Simulation summary

When HfAs2O6F2 (space group P-3m1) is calculated with SevenNet-l3i5+D3(BJ) (machine-learned potential) (remark: without LO-TO splitting), the maximum zone-center phonon frequency (no LO-TO splitting) is 997 cm^-1.
When BaAgAuGa2 (space group Imm2) is calculated with PET-OMat-S (machine-learned potential) (remark: without LO-TO splitting), the maximum zone-center phonon frequency (no LO-TO splitting) is 170 cm^-1.
When ε-diindium trisulfide ((11-20)-plane biaxial strain: -1%) is calculated with DFT (PBEsol) (remark: without LO-TO splitting), the maximum zone-center phonon frequency (no LO-TO splitting) is 341 cm^-1. Measurements on unstrained In2S3 (beta, I41/amd) find a highest zone-centre phonon of 368 cm⁻¹ (300 K, Raman).
We ran SevenNet-0 (machine-learned potential) on K2SbO3F (space group I4mm) (remark: without LO-TO splitting) and found that its maximum zone-center phonon frequency (no LO-TO splitting) is 678 cm^-1.
When Hf2MnAu (space group P4/mmm) is calculated with DFT (PBEsol) (remark: without LO-TO splitting), the maximum zone-center phonon frequency (no LO-TO splitting) is 221 cm^-1.
We ran SevenNet-0 (machine-learned potential) on WMoRu5Cu (space group Amm2) (remark: without LO-TO splitting) and found that its maximum zone-center phonon frequency (no LO-TO splitting) is 227 cm^-1.
When NbCr2C2 (space group R-3m) (+0.75% uniaxial deformation along [1-100]) is calculated with SevenNet-l3i5 (machine-learned potential) (remark: without LO-TO splitting), the maximum zone-center phonon frequency (no LO-TO splitting) is 687 cm^-1.
We ran PET-OMAD-S (machine-learned potential) on TiNbNi2Zn2 (space group P-3m1) (remark: without LO-TO splitting) and found that its maximum zone-center phonon frequency (no LO-TO splitting) is 319 cm^-1.
When RbNa2Sc3S6 (space group Cm) (using the RbNa2Sc3Se6 cell parameters) is calculated with DFT (PBEsol) (remark: doubtful: a control may not isolate what it is meant to, or may not be quite as described; without LO-TO splitting), the maximum zone-center phonon frequency (no LO-TO splitting) is 306 cm^-1.
When PbBrI (space group P21/m) is calculated with rVV10 (remark: without LO-TO splitting), the maximum zone-center phonon frequency (no LO-TO splitting) is 118 cm^-1.
We ran MACE-MPA-0+D3(BJ) (machine-learned potential) on cinnabar-type HgSe (space group P3221) (+1.5% biaxial strain in the (11-20) plane) (remark: without LO-TO splitting) and found that its maximum zone-center phonon frequency (no LO-TO splitting) is 205 cm^-1. Experiment gives unstrained HgSe (F-43m) a highest zone-centre phonon of 133 cm⁻¹ (90 K, Raman scattering).
When B5N4Sb (space group I-4) is calculated with GFN1-xTB (tight binding) (remark: without LO-TO splitting), the maximum zone-center phonon frequency (no LO-TO splitting) is 1045 cm^-1.
We ran HSE06 hybrid DFT on NbVB8 (space group C2/m) (P = 12 GPa) (remark: without LO-TO splitting) and found that its maximum zone-center phonon frequency (no LO-TO splitting) is 955 cm^-1.
When PtCu3 (space group Pm-3m) (P = 3 GPa) is calculated with r2SCAN meta-GGA (remark: without LO-TO splitting), the maximum zone-center phonon frequency (no LO-TO splitting) is 243 cm^-1.
We ran DFT (PBEsol) on SrGa4O7 (space group C2/c) (+0.75% uniaxial deformation along [010]) (remark: without LO-TO splitting) and found that its maximum zone-center phonon frequency (no LO-TO splitting) is 797 cm^-1.
We ran r2SCAN meta-GGA on AlIn3P2AsSb (space group P1) (remark: without LO-TO splitting) and found that its maximum zone-center phonon frequency (no LO-TO splitting) is 404 cm^-1.